DFT results

formula & symmetry & system & method & remark & result & observed \\
\hline
Al2CTe & R3m & (11-20) surface, 16.3 Å film & r2SCAN+SOC & doubtful: it includes the strain energy of another functional's geometry & surface energy 0.14 J m-2 & - \\
InN$_5$Sc$_2$Y$_2$ & I4/mmm & - & LDA & - & calculated lowest direct bandgap 0.214 eV & - \\
CdPbSSe & R3m & (11-20)-oriented surface, slab thickness = 6.3 Å & PET-MAD-S 1.6 (machine-learned potential) & - & surface energy 0.35 J m-2 & - \\
wurtzite AsGa & - & - & GGA-PBEsol & - & unit-cell parameter a 3.986 Å; cell parameter along the c axis 6.573 Å & a = 3.989, c = 6.564 Å (powder) \\